formula & symmetry & case & experimental value & theory & remark & result \\
\hline
Hf1 Se10 Ti4 & P-3m1, No. 164 & -3.6% biaxial strain in the (0001) plane, other dimensions held & - & optB88-vdW & - & density of states within about 0.4 eV of the Fermi energy 0.290 states/eV per atom; energy difference ΔE with respect to the unstrained lattice 28.61 meV per atom; mean in-plane stress σ_∥ (positive = tensile) -5.815 GPa \\
Co3 In1 Pb1 S2 & R-3m, No. 166 & - & - & PET-OMat-S (machine-learned potential) & - & E_f -0.27 eV/atom \\
Cd8 S3 Se5 & P2/m, No. 10 & - & - & HSEsol & - & computed VBM–CBM gap 0.44 eV \\
Mg1 O2 Zn1 & Pmc21, No. 26 & +2% uniaxial strain along [100] & - & PET-OMat-S+D3(BJ) (machine-learned potential) & without LO-TO splitting & highest Γ-point phonon frequency 553 1/cm \\
cubic HfO2 & Fm-3m, No. 225 & at 6 GPa & HfO2 (amorphous) at ambient pressure: band gap 5.7 eV (electron energy loss spectroscopy) & GW (G0W0 from PBE) & - & computed VBM–CBM gap 5.25 eV \\
Ba1 O6 Sr1 Zr2 & Amm2, No. 38 & +2.4% biaxial strain in the (100) plane & - & DFT-PBE & - & m_e* 0.69 m0 \\
Sn3Zn2S5 & I4/mmm & - & - & PBE+D3(BJ) & - & computed VBM–CBM gap 0.00 eV \\
In4Ga2P3As3 & Cm & - & - & DFT-PBEsol & doubtful: it includes the strain energy of another functional's geometry & E_f -0.23 eV/atom \\
Ga2 S1 Se1 & P63mc, No. 186 & - & Ga2 S1 Se1 (alloy, P63/mmc): electronic permittivity 6.21 (single-oscillator fit of optical refractive index) & PBE+D3(BJ) & doubtful & direction-averaged optical dielectric constant 7.174; n_avg (long-wavelength limit, mean over directions) 2.679 \\
Cd2 Hg3 Te6 Zn1 & P3m1, No. 156 & P3m1 order with 10% unlike pairs & - & DFT-r2SCAN & - & ρ 6.685 g/cm3; nearest-neighbor distance averaged over all atoms 2.797 Å; lattice parameter along the a axis 4.594 Å; c-axis lattice parameter 45.05 Å \\
C2 Hg1 In1 La6 & P4/mmm, No. 123 & - & - & AM05 & - & E_f -0.29 eV/atom \\
In3PSb2 & P3m1 & - & - & PET-OMat-S (machine-learned potential) & - & E_f -0.11 eV/atom \\
Lu1 Se1 & F-43m, No. 216 & - & Lu1 Se1 (Fm-3m): volume 21.67 Å³/atom (diffraction) & DFT (LDA) & - & average volume per atom 28.4 Å³/atom \\
Ge5Si3 & Cm & +3% uniaxial strain along [100] & - & DFT-PBEsol & - & average volume per atom 22.2 Å³/atom \\
Ga3 In1 Se3 Te1 & P3m1, No. 156 & - & - & PET-OMAD-S+D3(BJ) (machine-learned potential) & - & B_0 36 GPa \\
NiAuIn & P63/mmc & - & - & DFT-PBE & - & ρ 11.91 g/cm3; nearest-neighbor distance averaged over all atoms 2.710 Å; lattice parameter along the a axis 4.601 Å; c-axis lattice parameter 5.631 Å; mean Au-site bond distance (CN = 11) 2.876 Å \\
La1 Na1 O2 & R-3m, No. 166 & - & - & DFT (LDA) & - & ρ 5.272 g/cm3; nearest-neighbor distance averaged over all atoms 2.447 Å; lattice parameter along the a axis 3.620 Å; c-axis lattice parameter 16.14 Å; mean Na-site bond distance (CN = 6) 2.574 Å \\
S3 Se2 Te3 W4 & Pm, No. 6 & +3% biaxial strain in the (001) plane & - & rev-vdW-DF2 & - & average volume per atom 23.5 Å³/atom \\
Ge1 O4 Sn1 & P21/c, No. 14 & -1% biaxial strain in the (001) plane & - & DFT-PBEsol & - & energy difference ΔE with respect to the unstrained lattice 2.547 meV per atom; mean in-plane stress σ_∥ (positive = tensile) -3.486 GPa \\
Ag1 Al2 Co1 & P4/mmm, No. 123 & +1% uniaxial strain along [001] & - & MACE-MPA-0 (machine-learned potential) & - & lowest zone-center optical phonon frequency (negative if imaginary) 81.20 1/cm \\
ScAlN2 & C2/m & -1.6% biaxial strain in the (010) plane & - & DFT-PBEsol & - & static k value 35.1 \\
Ga1 In3 N4 & Cm, No. 8 & +1.2% biaxial strain in the (100) plane & - & SevenNet-l3i5+D3(BJ) (machine-learned potential) & - & average volume per atom 14.9 Å³/atom \\
Ga1 N5 Sc4 & C2/m, No. 12 & - & - & DFT-PBE & - & smallest first-neighbour distance of gallium 2.200 Å; maximum first-shell bond length around gallium 2.264 Å \\
Ba2RuTiO6 & P4/mmm & - & - & DFT-PBE & doubtful & net magnetic moment μ 0.07 μB/atom \\